Calculated properties

Task: estimate the r2SCAN result for tetragonal ScSi2NbO8 (I-4m2, No. 119).
Answer: computed minimum direct energy gap 3.388 eV

Task: estimate the HSE06 result for monoclinic Ge3SnO8 (P2/m, No. 10).
Answer: computed minimum direct energy gap 3.119 eV

Q: What does r2SCAN give for trigonal Ga4Se3S (P3m1, No. 156)?
A: The computed minimum direct energy gap is 1.401 eV.

Q: What does PBEsol give for Li8SiO6 (P63cm)?
A: The computed minimum direct energy gap is 4.570 eV.

Task: estimate the PBEsol+D3(BJ) result for rhombohedral KSbN2O8 (R-3, No. 148) ((0001) biaxial strain, ε = -1.5%).
Answer: computed minimum direct energy gap 2.400 eV

Q: What does HSE06+D3(BJ) give for willemite-II Si3N4 (I-43d)?
A: The computed minimum direct energy gap is 5.724 eV.
As measured, Si3N4 (Fd-3m) has a band gap of 4.85 eV (powder, soft X-ray emission and absorption).

Task: estimate the PBE+D3 result for hexagonal GaInS2 (P-6m2, No. 187) (under biaxial strain of +2.25% in the (0001) plane, other dimensions fixed).
Answer: computed minimum direct energy gap 0.699 eV

Task: estimate the HSE06@PBE result for orthorhombic PdCs2As2 (Cmcm, No. 63).
Answer: computed minimum direct energy gap 1.826 eV

Task: estimate the HSE06@PBE result for monoclinic In2GeHfO7 (Cm, No. 8) ((001) biaxial strain, ε = +1.5%).
Answer: computed minimum direct energy gap 4.048 eV

Q: What does PBEsol give for rutile ZnF2?
A: The computed minimum direct energy gap is 3.443 eV.
As measured, it has a band gap of 7.0 eV.

Q: What does PBE0@PBE give for vacancy-ordered double perovskite PtRb2Cl6?
A: The computed minimum direct energy gap is 3.991 eV.

Q: What does HSE06 give for WMoSeTe3 (P3m1) (-1.6% biaxial strain in the (0001) plane)?
A: The computed minimum direct energy gap is 1.290 eV.

Q: What does LDA give for rhombohedral HgPbTe2 (R3m, No. 160) ((0001) biaxial strain, ε = +2.4%)?
A: The computed minimum direct energy gap is 0.769 eV.

Q: What does r2SCAN give for cotunnite SrF2?
A: The computed minimum direct energy gap is 7.838 eV.

Task: estimate the PBEsol0 result for trigonal In6SbAs2P3 (P31m, No. 157) ((0001) biaxial strain, ε = -1%).
Answer: computed minimum direct energy gap 1.025 eV

Q: What does r2SCANh give for wurtzite CuCl ([1-100] axis strained uniaxially by +0.8%)?
A: The computed minimum direct energy gap is 1.861 eV.
Experimentally, unstrained CuCl (F-43m) has a band gap of 3.4 eV (direct).

Task: estimate the GW (G₀W₀@LDA) result for trigonal GaScYN3 (P3m1, No. 156).
Answer: computed minimum direct energy gap 2.809 eV

Q: What does PBE give for YSc3Al2N6 (Cm)?
A: The computed minimum direct energy gap is 0.736 eV.

Q: What does PBE give for tetragonal LaSiGeTaO8 (I-4m2, No. 119)?
A: The computed minimum direct energy gap is 3.067 eV.

Q: What does PBEsol give for ilmenite-type LiAsO3 (R-3) (+1.6% biaxial strain in the (0001) plane, other dimensions held)?
A: The computed minimum direct energy gap is 3.471 eV.

Task: estimate the GW (G₀W₀@LDA) result for rock-salt KF ([111] axis strained uniaxially by +0.5%).
Answer: computed minimum direct energy gap 10.17 eV
Experiment gives unstrained KF (Fm-3m) a band gap of 10.8 eV.

Q: What does GW (G₀W₀@PBE) give for tetragonal HfSiO4 (I-4m2, No. 119) (at the lattice parameters of HfTiO4)?
A: The computed minimum direct energy gap is 5.378 eV.

Task: estimate the HSE06@PBE result for AgI (Fm-3m) (+1.6% biaxial strain in the (001) plane, other dimensions held).
Answer: computed minimum direct energy gap 3.414 eV
In experiments on unstrained AgI (wurtzite, P63mc), the band gap is 2.8 eV (300 K).

Q: What does B3PW91 give for beta-GeTe (remark: doubtful: the step to a band edge, which was taken from another method's bands, may not hold here)?
A: The computed minimum direct energy gap is 0.732 eV.